| crystal | symmetry | case | measured | functional | remark | result |
|---|---|---|---|---|---|---|
| Cd2SeTe | R3m | +3% biaxial strain in the (0001) plane | - | PBE | - | strain normal to the (0001) plane -2.297 % |
| rhombohedral Hf2RuNb2N5 | R3m | - | - | PBE | doubtful: it includes the strain energy of another functional's geometry | energy of formation -1.0 eV/atom |
| orthorhombic Sn2SSe | Pmm2 | - | - | PBE | - | lowest optical phonon at the zone centre (negative if imaginary) -71.34 cm⁻¹ |
| monoclinic ScIn2AlO6 | Cm | - | - | r²SCAN | - | calculated band gap 2.6 eV |
| InGaN2 | P3m1 | - | - | PBEsol | - | shear modulus (Hill average) 71.20 GPa; Young's modulus (Hill average) 185.1 GPa; elastic constant C11 249.3 GPa; elastic constant C12 106.6 GPa; elastic constant C13 93.17 GPa |
| rhombohedral AuAgAl | R3m | +1.2% shear strain between [0001] and [11-20] | - | PBEsol | - | density of states within about 0.2 eV of the Fermi level 0.251 states/eV per atom; mean Fermi velocity 10.49 10⁵ m/s; energy relative to the unstrained cell 0.259 meV/atom; shear stress 0.454 GPa |
| orthorhombic SrRuO3 | Imma | - | SrRuO3 (orthorhombic distorted perovskite (GdFeO3 type), Pnma): saturation moment per atom 0.28 μB (high-field magnetization) | LDA | - | net moment 0.3 μB/atom |
| Ca3BiVO7 | I4mm | - | - | MACE-MPA-0 (machine-learned potential) | - | volume 14 Å³/atom |
| orthorhombic Ti3MoN2 | C222 | - | - | r²SCAN | - | density of states within about 0.4 eV of the Fermi level 0.644 states/eV per atom |
| orthorhombic TaReMo2P4 | Pmm2 | +1% biaxial strain in the (001) plane | - | PBE | - | longest distance from P to its first shell of neighbours 2.525 Å; strain normal to the (001) plane -0.927 % |
| tetragonal SrAsNO2 | P4/mmm | - | - | PBE | - | density of states within about 0.4 eV of the Fermi level 0.264 states/eV per atom |
| orthorhombic MgZn2O3 | Imm2 | +1% uniaxial strain along [010] | - | rigid-ion Morse (force field) | - | energy relative to the unstrained cell 0.340 meV/atom; uniaxial stress, positive in tension 0.891 GPa |